## Pd2SiGe (space group P21), -3% uniaxial strain along [010], other dimensions held
DFT-r2SCAN results
remark: doubtful: it relaxed to a cell whose proportions differ from the given one's by over 8%
density of states within about 0.2 eV of the Fermi energy: 0.255 states/eV per atom
strain-induced change in total energy: 12.41 meV per atom
uniaxial stress σ (positive in tension): -8.588 GPa

## Fe2PtCo (space group Pmmm)
BLYP results
density of states within about 0.2 eV of the Fermi energy: 1.013 states/eV per atom
mean carrier speed at the Fermi energy: 3.059 10⁵ m/s
near-EF spin polarization: -61.05 %
largest local magnetic moment (spin contribution): 2.673 μB

## ZnAl (space group R-3m, #166)
DFT-PBEsol results
density of states within about 0.2 eV of the Fermi energy: 0.313 states/eV per atom
mean carrier speed at the Fermi energy: 14.24 10⁵ m/s
E − E(Cm): -3.70 meV per atom

## B2 AlCo (space group Pm-3m, #221)
DFT-PBE results
density of states within about 0.2 eV of the Fermi energy: 0.425 states/eV per atom
Hill shear modulus: 109.7 GPa
Young's modulus E in the Hill approximation: 273.5 GPa
elastic stiffness constant C11: 280.0 GPa
elastic stiffness constant C12: 129.8 GPa
elastic stiffness constant C44: 141.3 GPa
measured: Young's modulus 294 GPa (B2)

## TaWSSe3 (space group P3m1, #156), +0.75% biaxial strain parallel to (0001)
PBE+D3(BJ) results
density of states within about 0.2 eV of the Fermi energy: 0.433 states/eV per atom
strain-induced change in total energy: 1.460 meV per atom
mean in-plane normal stress in the tension-positive convention: 1.699 GPa

## NbP (space group F-43m, #216)
DFT-PBE results
density of states within about 0.2 eV of the Fermi energy: 1.077 states/eV per atom
E − E(I41md): 955.0 meV per atom

## CeFeSi (space group P4/nmm, #129)
PW91 results
remark: doubtful
density of states within about 0.2 eV of the Fermi energy: 1.283 states/eV per atom

## In2HfZrSi2 (space group P-3m1, #164)
LAK results
density of states within about 0.2 eV of the Fermi energy: 0.621 states/eV per atom

## W2HfSi6 (space group C2/m), on the lattice of W2MoSi6
DFT (LDA) results
density of states within about 0.2 eV of the Fermi energy: 0.213 states/eV per atom

## TiNbC2 (space group P63mc, #186)
DFT-r2SCAN results
density of states within about 0.2 eV of the Fermi energy: 0.436 states/eV per atom

## GdIr3 (space group Pm-3m, #221)
WC results
density of states within about 0.2 eV of the Fermi energy: 1.015 states/eV per atom
mean carrier speed at the Fermi energy: 4.255 10⁵ m/s
near-EF spin polarization: 13.32 %
largest local magnetic moment (spin contribution): 6.890 μB

## ZrWTe8 (space group P422, #89), +2% biaxial strain parallel to (110)
r2SCAN+rVV10 results
density of states within about 0.2 eV of the Fermi energy: 0.270 states/eV per atom

## Li2Br3 (space group R-3c, #167)
PBE+D4 results
density of states within about 0.2 eV of the Fermi energy: 1.035 states/eV per atom

## GdLaRu4Si4 (space group Cmmm, #65), -0.5% biaxial strain parallel to (010)
DFT-PBEsol results
density of states within about 0.2 eV of the Fermi energy: 0.531 states/eV per atom
near-EF spin polarization: -4.12 %
largest local magnetic moment (spin contribution): 6.807 μB
strain-induced change in total energy: 0.916 meV per atom
mean in-plane normal stress in the tension-positive convention: -1.526 GPa

## AgCuN (space group P-6m2, #187)
r2SCAN+D3(BJ) results
density of states within about 0.2 eV of the Fermi energy: 0.376 states/eV per atom
mean carrier speed at the Fermi energy: 5.492 10⁵ m/s

## Ag3Au3Sn2 (space group R3m, #160)
DFT-PBE results
density of states within about 0.2 eV of the Fermi energy: 0.217 states/eV per atom

## TiMo (space group P4/mmm, #123), with the lattice vectors of TiAl
DFT-PBEsol results
density of states within about 0.2 eV of the Fermi energy: 1.529 states/eV per atom
mean carrier speed at the Fermi energy: 3.819 10⁵ m/s

## Be2TaVC2 (space group P-6m2), on the lattice of Be2TaVB2
DFT-PBE results
density of states within about 0.2 eV of the Fermi energy: 0.477 states/eV per atom

## La2PdCuSb4 (space group P-4m2, #115), +3% biaxial strain parallel to (001)
DFT-PBEsol results
density of states within about 0.2 eV of the Fermi energy: 0.406 states/eV per atom
strain-induced change in total energy: 13.88 meV per atom
mean in-plane normal stress in the tension-positive convention: 3.147 GPa

## MnFeNi2 (space group Pmmm, #47), +2% biaxial strain parallel to (100)
DFT-PBEsol results
density of states within about 0.2 eV of the Fermi energy: 0.871 states/eV per atom
near-EF spin polarization: -48.47 %
largest local magnetic moment (spin contribution): 3.308 μB

## TiNb2MoN4 (space group P3m1, #156), +0.5% biaxial strain parallel to (11-20)
DFT-PBE results
density of states within about 0.2 eV of the Fermi energy: 0.390 states/eV per atom
strain-induced change in total energy: 0.976 meV per atom
mean in-plane normal stress in the tension-positive convention: 3.219 GPa

## NbWS4 (space group P-6m2, #187), strained +1.12% in shear between [1-100] and [11-20]
PBE+D3(BJ) results
density of states within about 0.2 eV of the Fermi energy: 0.422 states/eV per atom
strain-induced change in total energy: 0.555 meV per atom
stress in shear: 0.873 GPa

## WMo (space group C2/m, #12)
DFT-PBEsol results
density of states within about 0.2 eV of the Fermi energy: 0.541 states/eV per atom

## TaNbN2 (space group P4/mmm)
DFT (LDA) results
density of states within about 0.2 eV of the Fermi energy: 0.415 states/eV per atom
mean carrier speed at the Fermi energy: 8.457 10⁵ m/s

## orthorhombic Ag3Sn, uniaxial [001] strain of -1.6%
DFT (LDA) results
density of states within about 0.2 eV of the Fermi energy: 0.256 states/eV per atom
strain-induced change in total energy: 0.816 meV per atom
uniaxial stress σ (positive in tension): -1.110 GPa

## LaB6 (space group Pm-3m, #221), with the lattice vectors of GdB6
TPSS results
density of states within about 0.2 eV of the Fermi energy: 0.120 states/eV per atom

## NiPS4, sheet
DFT (LDA) results
density of states within about 0.2 eV of the Fermi energy: 0.534 states/eV per atom

## HfZrSn2Te8, ultrathin sheet
DFT-r2SCAN results
density of states within about 0.2 eV of the Fermi energy: 0.264 states/eV per atom

## SiGa (space group F-43m, #216)
DFT-r2SCAN results
density of states within about 0.2 eV of the Fermi energy: 0.563 states/eV per atom
mean carrier speed at the Fermi energy: 7.939 10⁵ m/s
elastic stiffness constant C11: 64.54 GPa
elastic stiffness constant C12: 69.50 GPa
elastic stiffness constant C44: 9.02 GPa

## BiS (space group Fm-3m, #225)
DFT-PBEsol results
density of states within about 0.2 eV of the Fermi energy: 0.743 states/eV per atom
mean carrier speed at the Fermi energy: 8.612 10⁵ m/s

## TiYO3 (space group P3m1), at 5 GPa
DFT (LDA) results
density of states within about 0.2 eV of the Fermi energy: 0.469 states/eV per atom
near-EF spin polarization: 73.86 %
largest local magnetic moment (spin contribution): 0.941 μB
measured: TiYO3 (Pnma) at ambient pressure: ordered moment 0.753 μB (for Ti, 2 K, neutron powder diffraction)

## MoN (space group F-43m)
PBE+rVV10L results
density of states within about 0.2 eV of the Fermi energy: 1.039 states/eV per atom
mean carrier speed at the Fermi energy: 3.886 10⁵ m/s
E − E(P63mc): 381.0 meV per atom